formula & symmetry & system & functional & remark & result & experimental value \\
\hline
GaSeI & C2/m & - & vdW-DF3-opt1 & - & hole effective mass (harmonic mean over directions) 0.449 mₑ & - \\
Al6TeSe5 & C2/m & - & AM05 & - & density of states N(E) averaged over approximately E$_F$ ± 0.4 eV 0.397 states/eV per atom & - \\
molybdenum & - & - & LAK & - & V/N 16.3 Å3/atom & volume = 15.58 Å³/atom (diffraction) \\
ZnHg$_3$SeTe$_3$ & R3m & - & revTPSS & doubtful: it includes the strain energy of another functional's geometry & formation energy from the elements -0.16 eV per atom & - \\
SnPbSi6 & P-42m & - & HLE17 & - & hole effective mass (harmonic mean over directions) 0.128 mₑ & - \\
BC8 silicon & - & under biaxial strain of -2.4% in the (001) plane, other dimensions fixed & GFN1-xTB (tight binding) & - & elastic strain energy 14.07 meV per atom; average in-plane stress (tensile positive) -5.050 GPa & - \\
cadmium orthosilicate & Pbam & - & SevenNet-0 (machine-learned potential) & - & V/N 11.2 Å3/atom & - \\
SnTaNbO6 & Cm & +1% biaxial strain in the (001) plane & PBEsol & - & V/N 14.5 Å3/atom & - \\